First-principles data

Task: estimate the DFT-r2SCAN result for Be4B6O12S (space group P6_3mc, No. 186).
Answer: optical dielectric constant calculated with r2SCAN 2.80

Q: What does DFT-r2SCAN give for CaLiO (space group P4/nmm, No. 129)?
A: The heat of formation is -2.08 eV per atom.

Task: estimate the ensemble Monte Carlo (on r²SCAN's valleys corrected by HSE06) result for ZnMg2Li3As3 (space group Imm2, No. 44) (bands: hse06, direction: fastest, kelvin: 300, field: 100, length: 50).
Answer: transient electron drift velocity averaged over the initial 50 nm at 100 kV/cm 1.26 10⁷ cm/s and μe along the field (Monte Carlo) 240 cm²/(V s)

Q: What does Meep, on r²SCAN+rVV10 give for BiRhMg (space group Pnma, No. 62)?
A: The contrast for dense lines and spaces on the mask is 93.8 % and the reticle-induced offset in best focus between two pitches is 7.9 nm.

Task: estimate the r²SCAN+rVV10 result for PtLiH (space group P-6m2, No. 187).
Answer: volume per atom 11.0 Å3/atom

Task: estimate the r²SCAN+U result for ScWO4 (space group Cmmm).
Answer: shear modulus of elasticity 102 GPa and modulus of elasticity 264 GPa

Q: What does DFT-r2SCAN give for TaB12 (space group Fm-3m, No. 225)?
A: The volume per atom is 7.5 Å3/atom.

Q: What does linear response in r²SCAN give for molybdenum triboride (MoB3) (space group R-3m, No. 166)?
A: The electron-phonon coupling constant λ is 0.24.

Q: What does r²SCAN+U give for V3NbO8 (space group Cm, No. 8)?
A: The maximum magnetic moment on an individual atom is 1.38 μB, the net magnetization is 0.00 T and the FM stabilisation energy against the most favourable competing order is -2 meV per magnetic atom.

Task: estimate the DFT-r2SCAN result for AgCa (space group Cmcm, No. 63).
Answer: transparency bandwidth above the lowest plasmon energy 0.00 eV, hyperbolic window width ΔE 0.00 eV, C* value in CIELAB colour space 1, lightness in CIE L*a*b* colour space 86, a* 0.00 and CIELAB b* 1

Task: estimate the Boltzmann equation in r²SCAN result for Bi4Ag3La3 (space group I-43d, No. 220) (temperature: 300).
Answer: average κL at 300 K (BTE, r2SCAN) 1.45 W m-1 K-1, κ_lat along the lowest-conductivity axis (T = 300 K, BTE, r²SCAN) 1.45 W m-1 K-1, r2SCAN Boltzmann-transport lattice thermal conductivity anisotropy (highest/lowest direction) at 300 K 1.00, average frequency-normalised phonon linewidth at 300 K (Boltzmann transport, r2SCAN) 1.46 % and off-diagonal share of the lattice thermal conductivity at 300 K from r2SCAN Boltzmann transport 11.95 %

Task: estimate the DFT-r2SCAN result for Au2PtO6 (space group Pnnm, No. 58).
Answer: volume per atom 11.5 Å3/atom

Experiment gives CrO2 (P42/mnm) a volume of 9.50 Å³/atom (diffraction).
Q: What does r²SCAN+U give for rutile chromium(IV) oxide (space group P4_2/mnm, No. 136)?
A: The volume per atom is 9.5 Å3/atom.

Task: estimate the r²SCAN+rVV10 result for KSiAs (space group P63mc).
Answer: bulk elastic modulus 41 GPa

Q: What does DFT-r2SCAN give for a (10-10)-oriented surface of SnCo (space group P6/mmm, No. 191)?
A: The surface energy σ is 1.15 J/m².

Task: estimate the r²SCAN+DMFT at 600 K with a fixed double counting result for ScMnCo4Al2 (space group P4/mmm) (double counting: fixed, bands: r2scan, kelvin: 600).
Answer: relative change in ρ at one-tenth of the assumed scattering rate 34 % and paramagnetic DMFT electronic thermal conductivity at 600 K 6.0 W m-1 K-1